Computed values

HSE06+D3(BJ) gives ZnN₆ (No. 14) a theoretical lowest direct band-gap energy E_dir of 5.335 eV.

DFT (PBEsol) gives ordered Mg₀.₇₅Zn₀.₂₅O (No. 65) (+2% biaxial strain in the (001) plane, other dimensions held) a strain energy Es of 8.783 meV/atom and a ⟨σ∥⟩ (tension positive) of 7.527 GPa.

vdW-DF2 predicts that InY₅N₆ (No. 10) has a hole effective mass (harmonic mean over directions) of 0.457 m0.

MS1 gives AuTi₃N (No. 221) a ΔEf of -1.1 eV per atom.

DFT (PBEsol) gives ordered Ba₃Mg₀.₅Zn₀.₅O₄ (No. 155) a frequency of the lowest Γ-point optical mode (negative values denote imaginary frequencies) of 55.98 1/cm.

HSE06+D3 predicts that BrCl (No. 63) (-0.5% biaxial strain in the (100) plane) has a frequency of the lowest Γ-point optical mode (negative values denote imaginary frequencies) of -127.2 1/cm.

r2SCAN meta-GGA predicts that NiSi₂P₃ (No. 44) (+1% uniaxial strain along [100]) has an a-axis length of 3.543 angstrom, a unit cell dimension b of 11.08 angstrom, a cell length c of 5.267 angstrom, a density ρ of 3.338 g/cc, a nearest-neighbor distance averaged over all atoms of 2.209 angstrom and a shortest bond length from P to its first coordination sphere of 2.176 angstrom. Measurements on NiSi2P3 (Imm2) find a = 3.505, b = 11.071, c = 5.307 Å (X-ray diffraction, on the paper's own axes).

PET-OMat-S (machine-learned potential) predicts that LaIrC2 (Cmcm) (remark: without LO-TO splitting) has a highest-frequency Γ mode without LO–TO splitting of 1268 1/cm.

MACE-MPA-0+D3(BJ) (machine-learned potential) gives BiYO₂I₂ (No. 99) (+2% biaxial strain in the (001) plane) a strain energy Es of 7.804 meV/atom and a ⟨σ∥⟩ (tension positive) of 2.527 GPa.

r2SCAN+rVV10 gives Pb₂VCl₆ (No. 12) (remark: without LO-TO splitting) a highest-frequency Γ mode without LO–TO splitting of 268 1/cm.

r2SCAN meta-GGA gives CoK₂F₂Br₂ (No. 12) (remark: doubtful: two programs disagree under PBEsol) a theoretical energy band gap of 1.6 eV.

r2SCAN meta-GGA predicts that Si2GeSn (Cm) (-1.5% uniaxial strain along [010]) has a d_max from Si to its first coordination shell of 2.577 angstrom and an average transverse strain of 0.288 %.

HSE06 hybrid DFT gives Cu₂InSiS₄ (No. 121) (on the lattice of AuCu2SiS4) a theoretical energy band gap of 0.0 eV.

r2SCAN meta-GGA gives SnO₂ (No. 61) (+1.5% biaxial strain in the (001) plane) a strain energy Es of 4.400 meV/atom and a ⟨σ∥⟩ (tension positive) of 2.513 GPa.

SCAN gives half-Heusler TiPtGe (F-43m) (at 10 GPa) a V/N of 16 A^3/atom.

DFT-LDA predicts that ZrCrGe (I4/mmm) has a D(E) averaged from about 0.4 eV below to about 0.4 eV above EF of 0.807 states/eV per atom.

HSE06 hybrid DFT gives Mo4W5 (P-3m1) (+4.5% shear strain between [1-100] and [0001]) a theoretical energy band gap of 0.0 eV.

r2SCAN meta-GGA gives Zn₃S₂Se (No. 160) a frequency of the lowest Γ-point optical mode (negative values denote imaginary frequencies) of 37.54 1/cm, an average κL at room temperature of 15.49 W m-1 K-1, a phonon thermal conductivity κph in the plane normal to c at room temperature of 17.34 W m-1 K-1, a c-axis lattice thermal conductivity at room temperature of 11.78 W m-1 K-1 and an orientation-averaged phonon thermal conductivity at room temperature for isotopically pure material of 16.13 W m-1 K-1.

PBEsol+U gives Zr3MnO (Pm-3m) (-2% uniaxial strain along [110]) (remark: doubtful) a strain energy Es of 3.394 meV/atom and a uniaxial stress (tension positive) of -2.988 GPa.

HSE06 hybrid DFT gives L12 TiPt3 (Pm-3m) (-2% uniaxial strain along [111]) a frequency of the lowest Γ-point optical mode (negative values denote imaginary frequencies) of 97.72 1/cm.

SCAN+rVV10 gives PtTe2 (I4/mmm) a ΔEf of 0.1 eV per atom. Measurements on PtTe2 (P-3m1) find a formation enthalpy of -14 kcal/mol (298 K).

DFT (PBEsol) predicts that HfCu₂MgTe₄ (No. 121) (-3% biaxial strain in the (001) plane, other dimensions held) (remark: doubtful) has an average high-frequency dielectric constant of 10.70 and a directionally averaged long-wavelength refractive index of 3.271.

DFT (PBEsol) gives PbTaF6 (R-3) (remark: without LO-TO splitting) a highest-frequency Γ mode without LO–TO splitting of 590 1/cm.

DFT (PBEsol) predicts that Al2PSb (Pmc21) (-1% biaxial strain in the (001) plane) has a V/N of 24 A^3/atom.

r2SCAN meta-GGA predicts that CaNiRuGe2 (I-4m2) has a ρ(300 K) of 16 μΩ-cm.

AM05 predicts that Ag₄PtNb (No. 216) has a ΔEf of 0.3 eV per atom.

r2SCAN+rVV10 predicts that β-Mo₂HfO₈ (No. 15) (+1% biaxial strain in the (001) plane) has a V/N of 13 A^3/atom.

DFT (PBEsol) gives ordered Hf₀.₅Zr₀.₅As₀.₅P₀.₅ (No. 187) a V/N of 19 A^3/atom.

r2SCAN meta-GGA predicts that Zr4Hf4SiGe3 (I4mm) (on the lattice of Zr4Ti4SiGe3) has a frequency of the lowest Γ-point optical mode (negative values denote imaginary frequencies) of 67.58 1/cm.

DFT-LDA gives ordered AlP₀.₇₅As₀.₂₅ (No. 166) a V/N of 16 A^3/atom.

rSCAN gives NbHf₂Sb (No. 123) (remark: doubtful: it includes the strain energy of another functional's geometry) a ΔEf of -0.4 eV per atom.

HSE06 hybrid DFT predicts that In₂MgSe₄ (No. 121) has a theoretical lowest direct band-gap energy E_dir of 1.994 eV.